With DFT-PBEsol, we obtain for orthorhombic niobium zirconium molybdenum oxide Nb2ZrMoO8 in Pmm2, No. 25 (-1.5% [010] uniaxial strain) a lattice parameter a of 3.468 angstrom, a b of 3.543 angstrom, a unit-cell parameter c of 9.902 angstrom, a theoretical density of 6.838 g/cm3, an avg. NN distance rNN of 2.088 angstrom and a shortest O–X distance (X in the first shell) of 2.048 angstrom.
With DFT-PBEsol, we obtain for monoclinic Li2BeSiO4 in Pc, No. 7 (+1.5% [010] uniaxial strain) a lattice parameter a of 4.695 angstrom, a b of 5.018 angstrom, a unit-cell parameter c of 7.666 angstrom, a theoretical density of 2.675 g/cm3, an avg. NN distance rNN of 1.717 angstrom and a shortest O–X distance (X in the first shell) of 1.638 angstrom. When Li2BeSiO4 (Pc) is measured, a = 4.702 Å (single crystal, single-crystal X-ray diffraction, on the paper's own axes). When unstrained Li2BeSiO4 (liberite, Pc) is measured, the density is 2.69 g/cm³ (from X-ray cell).
Calculations on rhombohedral scandium aluminum bismuth oxide Sc2AlBiO6 in R3, No. 146 (R3 ordering, 100% unlike pairs) with DFT-PBEsol yield a lattice parameter a of 5.347 angstrom, a unit-cell parameter c of 14.35 angstrom, a theoretical density of 5.916 g/cm3 and an avg. NN distance rNN of 2.005 angstrom.
With PBE+D3(BJ), we obtain for Al2Se2ClBr in Pmm2 (+2.4% biaxial strain in the (001) plane) a lattice parameter a of 3.614 angstrom, a b of 5.296 angstrom, a unit-cell parameter c of 7.311 angstrom, a theoretical density of 3.883 g/cm3, an avg. NN distance rNN of 2.480 angstrom and a shortest Al–X distance (X in the first shell) of 2.412 angstrom.
Calculations on rhombohedral SnSb2Se2Te2 in R-3m, No. 166 (under biaxial strain of -1.6% in the (0001) plane) with DFT-r2SCAN yield a lattice parameter a of 4.189 angstrom, a unit-cell parameter c of 39.11 angstrom, a theoretical density of 6.498 g/cm3, an avg. NN distance rNN of 2.957 angstrom, a shortest Sb–X distance (X in the first shell) of 2.985 angstrom and a d_max from Sb to its first coordination shell of 3.223 angstrom.
With DFT-PBEsol, we obtain for monoclinic Ta5TiC3Si3 in Cm, No. 8 (under biaxial strain of -2.25% in the (001) plane) a lattice parameter a of 18.92 angstrom, a b of 3.058 angstrom, a unit-cell parameter c of 5.664 angstrom, a theoretical density of 11.13 g/cm3, an avg. NN distance rNN of 2.222 angstrom and a shortest C–X distance (X in the first shell) of 2.063 angstrom.
With DFT-PBEsol, we obtain for Y2Sc2InN5 in R3m (-0.75% uniaxial strain along [0001]) a lattice parameter a of 3.320 angstrom, a unit-cell parameter c of 39.72 angstrom, a theoretical density of 5.947 g/cm3, an avg. NN distance rNN of 2.310 angstrom, a shortest Y–X distance (X in the first shell) of 2.354 angstrom and a d_max from Y to its first coordination shell of 2.396 angstrom.
Calculations on a 2D sheet of BeSiCTe with DFT-PBE yield a lattice parameter a of 3.501 angstrom, an avg. NN distance rNN of 2.029 angstrom and a distance between the outermost atomic planes of 3.444 angstrom.